compound & space group & case & functional & result & expt. \\
\hline
SiGe₈C₇ & P3m1 & - & DFT-HSE06 & calculated bandgap 0.00 eV & - \\
LuNiO3 & Pnma & +4.5% shear strain between [010] and [100] & PBEsol+DMFT & largest lasting magnetic moment of any d shell in the paramagnetic regime 0.704 μB; instantaneous d-shell moment (maximum over sites) 1.397 μB; QP mass enhancement 2.940 & - \\
TaAu2Cu & P4/mmm & - & PET-OMat-S (machine-learned potential) & Hill shear modulus 46.14 GPa; Young's modulus (Voigt–Reuss–Hill average) 125.8 GPa; elastic constant C11 200.1 GPa; elastic constant C12 124.7 GPa; elastic constant C13 140.3 GPa; elastic constant C33 176.0 GPa & - \\
AgAl2Se4 & P-42m & - & DFT-PBEsol & frequency of the lowest Γ-point optical mode (negative values denote imaginary frequencies) 57.80 1/cm & - \\
UPt4Ag & F-43m & - & MS1 & atomic volume 16.9 Å3/atom & - \\
Ca₃Al₃Ge₂NbO₁₄ & P321 & - & DFT-r2SCAN & atomic volume 12.2 Å3/atom & - \\
AlCd₂AgSe₄ & I4̄2m & - & DFT (LDA) & elastic constant C13 56.89 GPa; elastic constant C33 71.12 GPa; elastic constant C44 22.03 GPa; Poisson's ratio (Voigt–Reuss–Hill average) 0.386; polycrystalline longitudinal elastic wave velocity vl 3.928 km/s; vt (polycrystal) 1.694 km/s & - \\
γ-CuTi & - & - & DFT-HSE06 & atomic volume 14.2 Å3/atom & volume = 14.22 Å³/atom (diffraction) \\